DFT results

TM gives BaSr2Ca2O5 in No. 12 a mean atomic volume of 17 Å3/atom.
r²SCAN+SOC gives Tl2CdZnF6 in No. 123 a mean atomic volume of 16 Å3/atom.
PET-OMat-S (machine-learned potential) gives HgZn2Se3 in C2 a mean atomic volume of 24 Å3/atom.
N12 predicts that Sc6Co3NiZn2 in I4mm has a mean atomic volume of 16 Å3/atom.
LAK predicts that MgHfPd2 in No. 225 (ε_biax = +1% in the (111) plane) has a mean atomic volume of 18 Å3/atom.
PET-MAD-S 1.6 (machine-learned potential) gives MoRuGe in No. 187 a mean atomic volume of 15 Å3/atom.
HSE06+D3(BJ) predicts that YbOCl in No. 166 (pressure: 4 GPa) has a mean atomic volume of 17 Å3/atom.
MACE-MPA-0 (machine-learned potential) gives Ba2ZrSnO6 in No. 123 a mean atomic volume of 15 Å3/atom.
HSEsol predicts that SnSi6C in P-42m has a mean atomic volume of 18 Å3/atom.
PBEsol gives BaMg2AgSi in No. 107 a mean atomic volume of 24 Å3/atom.
r²SCAN+rVV10 predicts that MnFeNi4Cu2N2 in No. 139 (remark: not the ground state) has a mean atomic volume of 11 Å3/atom.
Measurements on unstrained Ba3Lu4O9 (R3) find a volume of 16.24 Å³/atom (diffraction). PBEsol predicts that Ba3Lu4O9 in No. 155 (ε_biax = +2% in the (0001) plane) has a mean atomic volume of 16 Å3/atom.
In experiments on unstrained MoPt2 (Immm), the volume is 14.77 Å³/atom (diffraction). MEAM (force field) predicts that MoPt2 in No. 71 (ε_biax = +0.8% in the (100) plane) has a mean atomic volume of 15 Å3/atom.
LDA predicts that Cd2HgZnTe4 in No. 6 has a mean atomic volume of 32 Å3/atom.
r²SCAN gives Zr2InS in No. 160 a mean atomic volume of 21 Å3/atom.
PET-OMAD-S (machine-learned potential) gives Ba2Au3Ga in No. 25 a mean atomic volume of 27 Å3/atom.
LDA gives IBrCl2 in No. 8 a mean atomic volume of 30 Å3/atom.
HSE06 gives Sn5Ge2Si3 in No. 44 (ε_biax = -2.4% in the (100) plane) a mean atomic volume of 27 Å3/atom.
r²SCAN+D3(BJ) gives Kr in No. 194 (pressure: 2 GPa) a mean atomic volume of 36 Å3/atom.
Experiment gives unstrained Al (Fm-3m) a volume of 16.41 Å³/atom (diffraction). MS2 predicts that hcp Al (uniaxial [0001] strain of +1.6%) has a mean atomic volume of 17 Å3/atom.
HSE06 gives ZrNi5 in No. 65 (uniaxial [010] strain of -0.8%) a mean atomic volume of 12 Å3/atom.
rVV10 gives WVMo2S8 in No. 187 a mean atomic volume of 18 Å3/atom.
Measurements on RbAuF4 (I4/mcm) find a volume of 18.86 Å³/atom (diffraction). BEEF-vdW gives RbAuF4 in No. 71 a mean atomic volume of 19 Å3/atom.
r²SCAN+D3(BJ) gives RbScF2Br2 in No. 123 a mean atomic volume of 25 Å3/atom.
As measured, Cu2CdSnSe4 (I-42m) has a volume of 24.26 Å³/atom (diffraction). vdW-DF-cx predicts that stannite-type Cu2CdSnSe4 has a mean atomic volume of 25 Å3/atom.
mBEEF predicts that Mg2Hf4CN in P-3m1 has a mean atomic volume of 17 Å3/atom.
In the lab, AlSb (F-43m) shows a volume of 28.86 Å³/atom (diffraction). HSE06 gives cubic AlSb a mean atomic volume of 29 Å3/atom.
PBEsol gives LaLuAg2Cu2Zn6 in No. 44 (ε_biax = +0.8% in the (010) plane) a mean atomic volume of 17 Å3/atom.
optB86b-vdW predicts that TiW2MoSi8 in No. 65 has a mean atomic volume of 14 Å3/atom.
r²SCAN predicts that Sc2O in No. 186 has a mean atomic volume of 16 Å3/atom.
PET-OMat-S (machine-learned potential) gives Cs3F2Br in P-3m1 (-1.5% biaxial strain in the (10-10) plane) a mean atomic volume of 34 Å3/atom.
PBEsol+D3(BJ) gives In3Ga3S3Te2Se in P31m a mean atomic volume of 25 Å3/atom.